DFT results

With PBE, we obtain for As4Er3Mn4 in Pmmm an a of 3.722 Å, a cell length b of 4.088 Å and a c lattice constant of 12.96 Å.
With revPBE, we obtain for a two-dimensional structure of CIY (biaxial strain ε∥ = +1.2%) a work function of 4.29 eV.
With rSCAN, we obtain for roaldite (Fe4N) (opposite spins on successive (111) layers) (remark: doubtful: it includes the strain energy of another functional's geometry) an E − EFM (reference started ferromagnetic) of 243.5 meV per Fe atom.
With PBEsol, we obtain for O6RuSnSr2 in P4/mcc a ρ_calc of 6.464 g/cm3, an average nearest-neighbor distance of 2.108 Å, an a of 5.601 Å and a c lattice constant of 8.042 Å.
With PBEsol, we obtain for AlN (remark: without LO-TO splitting) a highest optical phonon frequency at Γ of 716 1/cm. Measurements on AlN (F-43m) find a highest zone-centre phonon of 646 cm⁻¹ (film, infrared spectroscopic ellipsometry).
With PBE, we obtain for La2V3Ge4Si in Ibam an a of 10.22 Å, a cell length b of 12.95 Å and a c lattice constant of 5.851 Å.
With HSE06@PBE, we obtain for ordered AlP0.75As0.25 in I-42m (+0.5% isotropic strain within the (001) plane) a calculated Eg (direct) of 2.168 eV.
With PBE, we obtain for HfSiO4 in F-43m (remark: without LO-TO splitting) a highest optical phonon frequency at Γ of 1055 1/cm. As measured, HfSiO4 (I41/amd) has a highest zone-centre phonon of 1022 cm⁻¹ (powder, Raman spectroscopy).
Calculations on Fe2Ni in P-3m1 with PBE yield a volume of 11.6 Å3/atom.
Calculations on CaF2-type NiSi2 (under uniaxial strain of -1.5% in the [110] direction) with GFN1-xTB (tight binding) yield an E(ε) − E(0) of -1.783 meV atom⁻¹ and a stress along the uniaxial loading direction (positive for tension) of 1.067 GPa.
With PBE, we obtain for NW2 in I41/amd (remark: doubtful: it includes the strain energy of another functional's geometry) a formation energy of -0.06 eV per atom. As measured, NW2 (face centred cubic, Fm-3m) has a formation enthalpy of -0.245 eV/atom.
Calculations on Au2P3 in C2/m with PBE yield a shortest bond length from Au to its first coordination sphere of 2.359 Å and a longest center-to-vertex distance in the Au coordination polyhedron of 2.365 Å.